Calculated properties

With AM05, we obtain for AgAl₂Se₄ (P-42m) an atomic volume of 25.0 Å3/atom.
Calculations on ZrPdGe (P-6m2) with PET-OMAD-S (machine-learned potential) yield a formation energy from the elements of -0.86 eV atom⁻¹.
Experiment gives C7H5Br2NO2 (P-1) at ambient pressure a volume of 12.35 Å³/atom (293 K, diffraction). Calculations on C₇H₅Br₂NO₂ (P-1) (at 2 GPa) with HSE06+D3(BJ) yield an atomic volume of 10.8 Å3/atom.
With rev-vdW-DF2, we obtain for Bi₇SbTe₁₂ (Pm) an atomic volume of 34.5 Å3/atom.
Calculations on Co₃In₂ (P-3m1) with r²SCAN yield a net spin moment of 1.01 Bohr magnetons per atom.
With r²SCAN, we obtain for Ta₂V₃W (R-3m) (-1% biaxial strain in the (11-20) plane) an atomic volume of 15.3 Å3/atom.
Calculations on Ta₄Co₇Ag (R-3m) (-3% uniaxial strain along [1-100], other dimensions held) with PBEsol+DMFT yield a max. long-lived d moment (PM state) of 0.324 Bohr magnetons, a largest instantaneous d-shell magnetic moment of 1.497 Bohr magnetons and a QP mass enhancement of 1.394.
With GGA-PBEsol, we obtain for Nb₃Ru₄Cu (I4/mmm) a stiffness matrix element C33 of 372.7 GPa, a stiffness matrix element C44 of 105.3 GPa, a Poisson's ratio (Voigt–Reuss–Hill average) of 0.325, a longitudinal acoustic velocity (polycrystalline average) of 6.059 km s⁻¹, a polycrystalline shear wave velocity of 3.088 km s⁻¹ and an elastic Debye temperature θ_D of 420.1 K.
With r²SCAN, we obtain for YZrFeGe₂ (C2/m) a formation energy from the elements of -0.59 eV atom⁻¹.
Calculations on HfCr₃N₂ (P4mm) with rSCAN (remark: doubtful) yield a net spin moment of 0.46 Bohr magnetons per atom.
Calculations on Y₂SeO₆ (I-42m) (on the lattice of Y2SO6) with HSE yield a calculated energy band gap of 5.92 eV.
Calculations on BaAuGa (Pnma) (on the lattice of CaAuGa) with r²SCAN yield a mean nearest-neighbor separation of 2.734 Å and a mean bond length between the Ba site and its 16 nearest neighbours of 3.376 Å.
Calculations on C₁₀H₈N₂ (P2₁/c) with non-SCC DFTB+LJ (tight binding) yield a calculated energy band gap of 3.96 eV.
With AM05, we obtain for ZrV₂O₆ (Cm) (spins parallel) a net spin moment of 0.22 Bohr magnetons per atom.
Calculations on ScInTeS₅ (P1) (on the lattice of InGaTeS5) with r²SCAN yield an orientationally averaged effective hole mass (harmonic average) of 1.831 m_0.
With HSE, we obtain for MnIrO₄ (P2/m) (+2% biaxial strain in the (100) plane) (remark: doubtful) a maximum spin magnetic moment on a single atom of 3.298 Bohr magnetons.
Calculations on AuRhGeS4 (Imma) (-2.25% biaxial strain in the (100) plane) with PET-OMat-S (machine-learned potential) yield an elastic strain energy of 9.763 meV per atom and a direction-averaged in-plane stress σ_ip (positive for tension) of -3.548 GPa.
Calculations on tetragonal Mo2B (I4/mcm) (+1% uniaxial strain along [001]) with r²SCAN yield an electronic density of states near the Fermi level (within about 0.2 eV) of 0.636 states/eV per atom, an elastic strain energy of 1.375 meV per atom and a uniaxial tensile stress (negative in compression) of 3.513 GPa.
Measurements on Hf5Ge3 (P63/mcm) at ambient pressure find a = 7.938, c = 5.549 Å. Calculations on Hf₅Ge₃ (P6₃/mcm) (at 4 GPa) with r²SCAN yield a lattice parameter a of 7.878 Å, a c lattice constant of 5.468 Å, a crystal density of 12.55 g cm⁻³, a mean nearest-neighbor separation of 2.706 Å, a minimum distance from Ge to its nearest neighbors of 2.697 Å and a distance from germanium to the furthest atom in its first coordination sphere of 3.239 Å.
With GGA-PBE, we obtain for Sc₁₁Fe₃Ir (Fm-3m) an atomic volume of 19.3 Å3/atom.
With r²SCAN, we obtain for HfGeSi₂O₈ (Pm) a formation energy from the elements of -2.77 eV atom⁻¹.
With HSE06+D3, we obtain for TiPt₂S₃Se₃ (P3m1) (+1.6% biaxial strain in the (0001) plane, other dimensions held) a mean nearest-neighbor separation of 2.448 Å, a minimum distance from Pt to its nearest neighbors of 2.406 Å and a distance from platinum to the furthest atom in its first coordination sphere of 2.469 Å.
With PET-OMat-S (machine-learned potential), we obtain for NbRh₂Co (Ama2) a Hill shear modulus of 102.0 GPa, a VRH Young's modulus of 264.9 GPa, a Poisson's ratio (Voigt–Reuss–Hill average) of 0.298, a longitudinal acoustic velocity (polycrystalline average) of 5.792 km s⁻¹, a polycrystalline shear wave velocity of 3.106 km s⁻¹ and an elastic Debye temperature θ_D of 428.0 K.
With HSE06+D3, we obtain for CuAs₂O₆ (P-1) (-0.8% uniaxial strain along [010]) a distance from copper to the furthest atom in its first coordination sphere of 1.998 Å and a mean transverse strain ε_trans of 0.243 %.
Calculations on Mg₃S₂Te (P6₃mc) with GGA-PBEsol yield a calculated E_g^dir of 1.392 eV.
With r²SCAN, we obtain for Au3Ge (P63/mmc) a crystal density of 15.36 g cm⁻³, a mean nearest-neighbor separation of 2.823 Å, a lattice parameter a of 5.651 Å, a c lattice constant of 5.188 Å and a mean bond length between the Au site and its 12 nearest neighbours of 2.945 Å.
Calculations on Rb3TaTe4 (I-43m) (+3.6% biaxial strain in the (001) plane, other dimensions held) with r2SCAN+rVV10 yield an orientationally averaged effective hole mass (harmonic average) of 0.949 m_0.
With GGA-PBEsol, we obtain for Mo₃PtB₄ (Pmmm) (+1.5% uniaxial strain along [100]) (remark: doubtful: two programs disagree under PBEsol) an Im(ñ) at 589 nm of 3.626 and an Im(ñ) at 193 nm of 2.145.
Calculations on YIrIn (C2/m) with GGA-PBEsol yield an elastic Debye temperature θ_D of 211.6 K.
With r²SCAN, we obtain for CSi7 (R-3m) an atomic volume of 18.5 Å3/atom.
Calculations on double perovskite Cs₂ScAgBr₆ with GGA-PBEsol yield an electron band mass of 0.51 m_0.
Calculations on C₁₂H₁₀Cl₂ZnN₂O₄ (P-1) (+3% uniaxial strain along [100]) with rVV10 yield an atomic volume of 10.6 Å3/atom.